{"compound": "orthorhombic Ni1 Pt1 Si2", "space_group": "Pmn2₁, orthorhombic", "method": "MACE-MPA-0 (machine-learned potential)", "mean atomic volume [Å3/atom]": 13.8}
{"compound": "(0 0 1)-oriented monoclinic ordered Zr₀.₅Ti₀.₅O₂ surface", "space_group": "P2/c, monoclinic", "system": "film thickness 10.2 Å", "method": "vdW-DF-cx", "calculated lowest direct bandgap [eV]": 2.292, "experiment": "bulk Zr0.5Ti0.5O2 (alloy, Pbcn): band gap 3.65 eV (diffuse reflectance at room temperature)"}
{"compound": "monoclinic Cd3 S1 Se3 Te2 Zn3", "space_group": "Cm, monoclinic", "method": "GGA-PBEsol", "CBM effective mass [m0]": 0.08}
{"compound": "(1 0 0)-oriented orthorhombic Mo1 Nb1 surface", "space_group": "Cmmm, orthorhombic", "system": "film thickness 9.7 Å", "method": "WC", "remark": "doubtful: it includes the strain energy of another functional's geometry", "surface formation energy [J/m2]": 3.34}
{"compound": "(1 0 0)-oriented monoclinic Ge1 Si1 Sn1 surface", "space_group": "C2/m, monoclinic", "system": "H-terminated 6.2 Å slab", "method": "GGA-PBE", "valence band maximum below the vacuum level [eV]": 4.67}
{"compound": "SnSiO4", "space_group": "P-421m", "system": "(100) surface, 6.8 Å film", "method": "HSE06@PBE", "calculated lowest direct bandgap [eV]": 3.705}
{"compound": "hexagonal Mo1 Nb1 S2 Se2", "space_group": "P6̄m2, hexagonal", "system": "neutral antisite Mo on the Se sublattice (Mo_Se), 24-atom supercell", "method": "GGA-PBE", "electronic density of states near the Fermi level (within about 0.4 eV) [states/eV per atom]": 0.462}
{"compound": "ScAlN2", "space_group": "Pmmn", "method": "GW (G₀W₀@PBE)", "calculated E_g [eV]": 1.97}
{"compound": "(0 1 0)-oriented orthorhombic Ge2 N2 O1 surface", "space_group": "Cmc2₁, orthorhombic", "system": "film thickness 5.8 Å", "method": "HSE06@PBE", "calculated lowest direct bandgap [eV]": 2.618}
{"compound": "(112̄0)-oriented rhombohedral C3 N1 Ti4 surface", "space_group": "R3̄m, rhombohedral", "system": "film thickness 6.0 Å", "method": "GGA-PBE", "calculated E_g [eV]": 0.00}
{"compound": "hexagonal Cd1 O3 Zn2", "space_group": "P6₃mc, hexagonal", "system": "neutral Cd vacancy defect (Vac_Cd), 36-atom supercell", "method": "GGA-PBEsol", "average nearest-neighbor outward relaxation at the defect site [Å]": 0.026, "maximum host-atom displacement Δr_max [Å]": 0.223}
{"compound": "Ga2AlP3", "space_group": "P3m1", "system": "(11-20) surface, 5.7 Å film", "method": "LDA", "valence band maximum below the vacuum level [eV]": 5.66}
{"compound": "orthorhombic N2 Ti1 W1", "space_group": "Imm2, orthorhombic", "method": "MACE-MPA-0 (machine-learned potential)", "mean atomic volume [Å3/atom]": 9.7}
{"compound": "GaAlN2", "space_group": "P3m1", "system": "(11-20) surface, 9.4 Å film", "method": "GGA-PBEsol", "surface formation energy [J/m2]": 2.12}
{"compound": "(0 0 1)-oriented monoclinic ordered Rb₀.₅Li₀.₅F surface", "space_group": "C2/c, monoclinic", "system": "film thickness 11.6 Å", "method": "HSE06@PBE", "calculated lowest direct bandgap [eV]": 7.089}
{"compound": "ZnSiN2", "space_group": "P3m1", "system": "(11-20) surface, 4.6 Å film", "method": "GGA-PBE", "surface formation energy [J/m2]": 1.24}
{"compound": "(1 1 1)-oriented L12 CoPd₃ surface", "system": "film thickness 4.5 Å", "method": "LDA (VWN)", "remark": "doubtful: it includes the strain energy of another functional's geometry", "surface formation energy [J/m2]": 1.92}
{"compound": "(0001)-oriented rhombohedral In₂O₃ surface", "system": "film thickness 7.3 Å", "method": "PBE0@PBE", "calculated E_g [eV]": 3.73, "experiment": "bulk In2O3 (corundum type, R-3c): band gap 3.0 eV (approximate)"}
{"compound": "monoclinic Ge2 S4 Se4 Si1 Sn1", "space_group": "Pm, monoclinic", "method": "PBE+D3(BJ)", "calculated E_g [eV]": 0.00}
{"compound": "(1 0 0)-oriented tetragonal Cl2 Fe1 surface", "space_group": "P4₂/mnm, tetragonal", "system": "film thickness 11.9 Å", "method": "LDA", "remark": "not the ground state", "surface formation energy [J/m2]": 0.33}
{"compound": "trigonal Al1 Bi1 Sb2 Te5", "space_group": "P3m1, trigonal", "method": "LDA", "remark": "doubtful: the average over energy may be far from the value at the Fermi level itself, and can even change the other way", "electronic density of states near the Fermi level (within about 0.4 eV) [states/eV per atom]": 0.322}
{"compound": "(1 1 0)-oriented fcc Ni surface", "system": "film thickness 3.7 Å", "method": "GGA-PBEsol", "mean nearest-neighbour distance [Å]": 2.321, "slab thickness between the outermost nuclei [Å]": 2.276, "shortest interatomic contact [Å]": 2.276}
{"compound": "trigonal Cd2 Mg1 O6 Zn3", "space_group": "P3m1, trigonal", "method": "MACE-MPA-0 (machine-learned potential)", "elastic tensor component C44 [GPa]": 23.91}
{"compound": "orthorhombic Ge2 N4 Si1", "space_group": "Imma, orthorhombic", "method": "GGA-PBEsol", "calculated E_g [eV]": 2.33}
{"compound": "tetragonal Al1 Re2", "space_group": "I4/mmm, tetragonal", "system": "Re-site Ti (Ti_Re), on 1 of 18 sublattice sites", "method": "LDA", "electronic density of states near the Fermi level (within about 0.4 eV) [states/eV per atom]": 0.443}
{"compound": "zincblende SnC", "system": "Sn-site B (B_Sn), dopant: B, 25%", "method": "AM05", "remark": "doubtful", "total magnetic moment per cell [μB]": 0.116, "maximum atom-resolved spin moment [μB]": 0.016}
{"compound": "(0 1 0)-oriented orthorhombic ordered Ta₀.₂₅Nb₀.₇₅O₂ surface", "space_group": "Cmmm, orthorhombic", "system": "film thickness 7.0 Å", "method": "RPBE", "remark": "doubtful: it includes the strain energy of another functional's geometry", "surface formation energy [J/m2]": 0.77}
{"compound": "(112̄0)-oriented rhombohedral Al2 C1 Te1 surface", "space_group": "R3m, rhombohedral", "system": "film thickness 5.4 Å", "method": "GGA-PBEsol", "valence band maximum below the vacuum level [eV]": 4.39}
{"compound": "Al1 Br1 N2 Sn1", "system": "(100)-oriented film, thickness ≈ 7 Å, indices referred to the ordered cell", "method": "GGA-PBE", "work function Φ [eV]": 5.25}
{"compound": "ThCr2Si2-type BaRh₂As₂", "space_group": "I4/mmm, tetragonal", "system": "As-site Si (Si_As), on 1 of 10 sublattice sites", "method": "GGA-PBEsol", "substitution energy [eV]": -0.12}
{"compound": "Mn1 Se1", "system": "(001)-oriented film, thickness ≈ 8 Å", "method": "GGA-PBEsol", "remark": "not the ground state", "magnetic moment per atom [μB per atom]": 2.32}
{"compound": "(112̄0)-oriented trigonal Ni1 Ru2 surface", "space_group": "P3̄m1, trigonal", "system": "film thickness 3.9 Å", "method": "AM05", "work function Φ [eV]": 3.95}